Computed values

Within DFT (r2SCAN), foordite SnNb$_{2}$O$_{6}$ is found to have a volume per atom of 13.0 A^3/atom. In the lab, it shows a volume of 12.87 Å³/atom (diffraction).
Within DFT (PBE), tetragonal BaTiO3 (P4mm) is found to have a volume per atom of 13.3 A^3/atom. Experimentally, it has a volume of 12.85 Å³/atom (diffraction).
NdN (No. 225) was studied in r2SCAN+D3, where its volume per atom equals 17.0 A^3/atom. When it is measured, the volume is 16.90 Å³/atom (diffraction).
Within r2SCAN+D3, GaBr$_{3}$ (No. 14) is found to have a volume per atom of 32.4 A^3/atom. In experiments on GaBr3 (P21/c), the volume is 32.76 Å³/atom (diffraction).
α-SnO (No. 129) was studied in PBE+D3, where its volume per atom equals 17.5 A^3/atom. In the lab, SnO (P4/nmm) shows a volume of 17.46 Å³/atom (diffraction).
Within LAK, EuF$_{2}$ (No. 225) is found to have a volume per atom of 16.6 A^3/atom. In experiments on it, the volume is 16.23 Å³/atom (diffraction).
BaSrTi$_{2}$O$_{6}$ (No. 225) was studied in hybrid DFT (HSE06), where its volume per atom equals 12.2 A^3/atom.
Within r2SCAN0, Td-WTe$_{2}$ is found to have a volume per atom of 27.6 A^3/atom.
Within r2SCANh, Ag$_{7}$AsS$_{6}$ (No. 198) is found to have a volume per atom of 20.8 A^3/atom. In experiments on it, the volume is 20.52 Å³/atom (diffraction).
Within r2SCAN+rVV10, orthorhombic gadolinium ferrite is found to have a volume per atom of 11.4 A^3/atom. In experiments on it, the volume is 11.50 Å³/atom (diffraction).
Within rVV10, Ni$_{2}$SiO$_{4}$ (No. 227) is found to have a volume per atom of 9.7 A^3/atom. Experiment gives it a volume of 9.30 Å³/atom (293 K, diffraction).
Within hybrid DFT (HSE06), ThSi2-type BaGe2 (I41/amd) is found to have a volume per atom of 28.0 A^3/atom. In experiments on BaGe2 (I41/amd), the volume is 27.93 Å³/atom (diffraction).
Within r2SCAN+D3, cubic Cs$_{2}$AgBiCl$_{6}$ is found to have a volume per atom of 31.0 A^3/atom. In the lab, Cs2AgBiCl6 (Fm-3m) shows a volume of 31.43 Å³/atom (293 K, diffraction).
Within MS2, Na$_{2}$In$_{2}$GeSe$_{6}$ (No. 9) is found to have a volume per atom of 29.1 A^3/atom. Experiment gives it a volume of 28.33 Å³/atom (293 K, diffraction).
Within B3LYP, α-Sn (Fd-3m) is found to have a volume per atom of 37.1 A^3/atom. In experiments on it, the volume is 34.19 Å³/atom (diffraction).
Within rVV10, scheelite-type LiGdF$_{4}$ is found to have a volume per atom of 12.7 A^3/atom.
Within vdW-DF-cx, GdB$_{6}$ (No. 221) is found to have a volume per atom of 9.9 A^3/atom. In experiments on it, the volume is 9.93 Å³/atom (diffraction).
Within vdW-DF-cx, zinc-blende GaN (F-43m) is found to have a volume per atom of 11.5 A^3/atom. Experimentally, GaN (P63mc) has a volume of 11.52 Å³/atom (diffraction).
KB$_{6}$ (No. 221) was studied in LAK, where its volume per atom equals 10.8 A^3/atom.
β-HfB$_{2}$O$_{5}$ was studied in BEEF-vdW, where its volume per atom equals 8.7 A^3/atom.
Within revTPSS, YAu$_{2}$ (No. 139) is found to have a volume per atom of 20.4 A^3/atom.
Within LAK, calcite-type GaBO3 (R-3c) is found to have a volume per atom of 8.8 A^3/atom. As measured, GaBO3 (R-3c) has a volume of 8.53 Å³/atom (100 K, diffraction).
Ruddlesden–Popper Sr$_{3}$Ti$_{2}$O$_{7}$ (No. 139) was studied in r2SCAN+rVV10, where its volume per atom equals 12.8 A^3/atom. Measurements on it find a volume of 12.92 Å³/atom (diffraction).
CaGeO$_{3}$ perovskite (No. 62) was studied in vdW-DF3-opt2, where its volume per atom equals 10.5 A^3/atom. In experiments on CaGeO3 (Pnma), the volume is 10.32 Å³/atom (diffraction).
Within DFT (PBEsol), vacancy-ordered double perovskite Rb$_{2}$TeBr$_{6}$ is found to have a volume per atom of 34.1 A^3/atom.
Within revTPSS, Bi2Mo3O12 (P21/c) is found to have a volume per atom of 14.1 A^3/atom. Experiment gives Bi2Mo3O12 (P21/c) a volume of 14.13 Å³/atom (296 K, diffraction).
orthorhombic SrH$_{2}$ was studied in DFT-LDA, where its volume per atom equals 13.7 A^3/atom. In the lab, it shows a volume of 14.93 Å³/atom (293 K, diffraction).
Within BEEF-vdW, CrB (No. 63) is found to have a volume per atom of 8.4 A^3/atom. In experiments on it, the volume is 8.55 Å³/atom (diffraction).
RhAs3 (Im-3) was studied in RPBE, where its volume per atom equals 20.0 A^3/atom. As measured, it has a volume of 18.86 Å³/atom (diffraction).
Within rVV10, K$_{3}$Ta$_{2}$AsSe$_{11}$ (No. 9) is found to have a volume per atom of 28.4 A^3/atom. Measurements on it find a volume of 27.78 Å³/atom (diffraction).
cuprostibite (Cu$_{2}$Sb) was studied in AM05, where its volume per atom equals 15.8 A^3/atom. Experiment gives it a volume of 16.28 Å³/atom (diffraction).
Cr2(SO4)3 (R-3) was studied in r2SCAN+D3 (remark: D3 may have made this false), where its volume per atom equals 12.5 A^3/atom. Measurements on it find a volume of 12.30 Å³/atom (diffraction).